Q: What does HSEsol give for a sheet of BN (+2.4% uniaxial strain along a shortest lattice vector, other dimensions held)?
A: The computed band-gap energy is 5.80 eV.

Task: estimate the r2SCAN+rVV10 result for Br₂Cu₂Se (Pmmm, no. 47) (at 4 GPa).
Answer: computed band-gap energy 0.00 eV

Q: What does DFT (PBE) give for BaO₆SrZr₂ (I-42m, no. 121)?
A: The computed band-gap energy is 3.48 eV.

Q: What does GW (G0W0@PBE) give for ordered Si₀.₅Ge₀.₅ (P-6m2, no. 187) (+1.6% biaxial strain parallel to (0001))?
A: The computed band-gap energy is 0.78 eV.
Measurements on Si0.5Ge0.5 (alloy, amorphous) find an optical gap of 1.45 eV (film, hydrogenated a-Si,Ge:H, about 50 at.% Ge, glow discharge, Tauc plot).

Task: estimate the PBEsol+D3(BJ) result for LiNO3 (R-3c) (+1% uniaxial strain along [11-20], other dimensions held).
Answer: computed band-gap energy 3.06 eV

Task: estimate the SCAN result for O₃SrTi (Amm2, no. 38).
Answer: computed band-gap energy 2.37 eV
In the lab, O3SrTi (cubic perovskite) shows a band gap of 3.25 eV (indirect).

Q: What does GW (G0W0@LDA) give for rocksalt PbSe (Fm-3m, no. 225)?
A: The computed band-gap energy is 0.44 eV.
Measurements on it find a band gap of 0.27 eV (halite).

Task: estimate the DFT-LDA result for CdO (P3221) (on the lattice of HgO).
Answer: computed band-gap energy 0.00 eV
In experiments on unstrained CdO (phase not stated), the optical gap is 2.1 eV (table mostly from optical gaps).

Task: estimate the DFT (PBE) result for InSe (I4/mcm, no. 140) (remark: doubtful: the gap is so narrow that the bands may be crossed or inverted).
Answer: computed band-gap energy 0.02 eV
Experiment gives InSe (rhombohedral, R3m) a band gap of 1.32 eV (indirect).

Q: What does HSE06@PBE give for ordered Ge₀.₅Si₂.₅N₄ (I-4, no. 82) (+1.5% biaxial strain parallel to (100))?
A: The computed band-gap energy is 5.08 eV.

Q: What does PBE0@PBE give for B₂Nb₂O₇S (Cm, no. 8) (-1% biaxial strain parallel to (010))?
A: The computed band-gap energy is 3.17 eV.

Q: What does r2SCANh give for wurtzite InN (P6₃mc, no. 186)?
A: The computed band-gap energy is 0.56 eV.
As measured, it has a band gap of 0.7 eV (photoluminescence).

Q: What does HSE06@PBE give for AlGa₂P₃ (I-4m2, no. 119)?
A: The computed band-gap energy is 2.32 eV.

Q: What does HSE06@PBE give for O₉TeW₂ (Cmmm, no. 65)?
A: The computed band-gap energy is 2.25 eV.

Task: estimate the DFT (PBE) result for GaAlAsSb (R3m) (+2% biaxial strain in the (10-10) plane, other dimensions held).
Answer: computed band-gap energy 0.00 eV

Task: estimate the PBE0 result for BN₂Sc (P3m1, no. 156).
Answer: computed band-gap energy 3.97 eV